VNi5 (#216) was studied in SevenNet-l3i5 (machine-learned potential), where its aggregate compressional wave velocity V_P equals 5.722 km/s, its speed of sound (shear waves, polycrystal) equals 2.964 km/s and its θ_D from the mean sound velocity equals 439.5 K.
WMn2 (Fd-3m) was studied in MACE-MPA-0 (machine-learned potential), where its aggregate compressional wave velocity V_P equals 4.870 km/s, its speed of sound (shear waves, polycrystal) equals 2.465 km/s and its θ_D from the mean sound velocity equals 353.6 K.
Within GFN1-xTB (tight binding), tungsten (#223) is found to have an aggregate compressional wave velocity V_P of 4.738 km/s, a speed of sound (shear waves, polycrystal) of 2.214 km/s and a θ_D from the mean sound velocity of 284.7 K. In the lab, W (Im-3m) shows a transverse speed of sound of 2.88 km/s and a Debye temperature of 383 K (calorimetric, low-temperature limit). In the lab, W (Pm-3n) shows a longitudinal speed of sound of 4.907 km/s (film, picosecond ultrasonics).
Fe4Ti3Si (#229) was studied in MACE-MPA-0 (machine-learned potential), where its aggregate compressional wave velocity V_P equals 7.272 km/s, its speed of sound (shear waves, polycrystal) equals 4.178 km/s and its θ_D from the mean sound velocity equals 603.7 K.
Ni7Zn (#225) was studied in MACE-MPA-0 (machine-learned potential), where its aggregate compressional wave velocity V_P equals 5.795 km/s, its speed of sound (shear waves, polycrystal) equals 3.037 km/s and its θ_D from the mean sound velocity equals 452.7 K.
Within PET-OMAD-S (machine-learned potential), Cd2Si (#225) is found to have an aggregate compressional wave velocity V_P of 3.596 km/s, a speed of sound (shear waves, polycrystal) of 1.520 km/s and a θ_D from the mean sound velocity of 184.1 K.
RuCu7 (#225) was studied in PET-OMat-S (machine-learned potential), where its aggregate compressional wave velocity V_P equals 4.858 km/s, its speed of sound (shear waves, polycrystal) equals 2.283 km/s and its θ_D from the mean sound velocity equals 332.1 K.
Within DFT (PBEsol), Hf3Ru2Ni (I4/mmm) (I4/mmm order with 67% unlike pairs) is found to have an aggregate compressional wave velocity V_P of 4.620 km/s, a speed of sound (shear waves, polycrystal) of 2.296 km/s and a θ_D from the mean sound velocity of 302.8 K.